Computed values

Compound & Space group & System & Theory & Remark & Highest-frequency Γ mode without LO–TO splitting [cm-1] & expt. \\
\hline
SrO & F-43m, No. 216 & at the lattice parameters of BaO & DFT-PBEsol & without LO-TO splitting & 237 & unstrained SrO (Fm-3m): highest zone-centre phonon = 224.2 cm⁻¹ (TO mode) \\